DFT results

r2SCAN-L gives Y2CoMnO6 (R-3) a magnetization M of 0.40 μB per atom.
HSE06 hybrid DFT gives α-PbO2-type stannic oxide (Pbcn) (under biaxial strain of -3% in the (100) plane) a calculated band gap E_g of 3.27 eV. Measurements on SnO2 (Pbcn) find a band gap of 3.74 eV (film, optical transmission).
r2SCAN meta-GGA predicts that Sr2RuAlO6 (Fm-3m) (remark: not the ground state) has an a of 7.707 angstrom, a ρ of 5.793 g/cm³ and an average distance from each atom to its closest neighbor of 2.072 angstrom.
GGA-PBEsol predicts that YLiGa (C2/m) (remark: without LO-TO splitting) has a highest-frequency Γ mode without LO–TO splitting of 394 1/cm.
HSE06 hybrid DFT predicts that Y5ScNi2Zn4 (C2/m) (+3% (001) biaxial strain, out-of-plane dimension fixed) has a calculated band gap E_g of 0.00 eV.
HSE06+D3 predicts that cinnabar (mercuric sulfide) (P3221) has a volume per atom of 25.4 A^3/atom. When it is measured, the volume is 23.55 Å³/atom (diffraction).
r2SCAN+rVV10 gives C3H6O (P21/c) a volume per atom of 8.1 A^3/atom. When it is measured, the volume is 8.25 Å³/atom (295 K, diffraction).
r2SCAN meta-GGA predicts that Sr2Fe3O5 (Cmmm) (alternating spin-up and spin-down (001) planes) has a magnetization M of 0.00 μB per atom.
r2SCAN meta-GGA gives Mg2Hg2S3Se (R-3m) a calculated band gap E_g of 0.00 eV.
SevenNet-l3i5+D3(BJ) (machine-learned potential) gives InSbS3 (Cmc21) a ΔE_f of -0.48 eV/atom.
r2SCAN meta-GGA predicts that NaLi2MoO4 (I-42m) (on the lattice of NaLi2CrO4) has a magnetization M of 0.12 μB per atom.
r2SCAN+rVV10 predicts that MnGa4 (Im-3m) (applied [110]–[001] shear of +4.5%) (remark: not the ground state) has a calculated band gap E_g of 0.00 eV. When unstrained MnGa4 (Im-3m) is measured, the band gap is 0 eV (a metal, no gap).